PET-MAD-S 1.6 (machine-learned potential) gives Zr4ZnCd (space group P4/nmm) a volume of 21.2 Å³/atom.

PBEsol predicts that hexagonal Na2SeS (space group No. 186) has a volume of 23.1 Å³/atom.

SevenNet-0 (machine-learned potential) gives MoSiC2 (space group P-4m2) (at 5 GPa) a volume of 11.3 Å³/atom.

SevenNet-l3i5 (machine-learned potential) predicts that monoclinic Ti-Mn compound Ti7Mn2 (space group No. 12) ((001) biaxial strain, ε = +1.6%) has a volume of 15.4 Å³/atom.

MACE-MPA-0 (machine-learned potential) gives tetragonal gallium scandium aluminum nitride (GaScAl2N4) (space group No. 119) a volume of 9.7 Å³/atom.

PBEsol predicts that Sr2CuSeO6 (space group I4/m) has a volume of 11.7 Å³/atom.

WC predicts that tetragonal barium niobium oxide (BaNb4O6) (space group No. 123) has a volume of 13.0 Å³/atom.

r²SCAN predicts that cubic Cs2SiH6 (space group No. 225) (uniaxial strain ε = +2% along [001]) has a volume of 17.3 Å³/atom.

r²SCAN gives cubic barium platinum germanide (BaPtGe) (space group No. 198) ((001) biaxial strain, ε = -3%) a volume of 25.5 Å³/atom. In experiments on unstrained BaPtGe (P213), the volume is 25.59 Å³/atom (diffraction).

r2SCAN+rVV10 predicts that rhombohedral sodium indium iodide (NaIn4I5) (space group No. 166) ((0001) biaxial strain, ε = +3.6%) has a volume of 39.9 Å³/atom.

PET-OMat-S (machine-learned potential) predicts that monoclinic BiZnMgSbN4 (space group No. 7) ((001) biaxial strain, ε = -1%) has a volume of 15.1 Å³/atom.

PBEsol predicts that tetragonal SnNi2La2SiAs2 (space group No. 99) has a volume of 20.8 Å³/atom.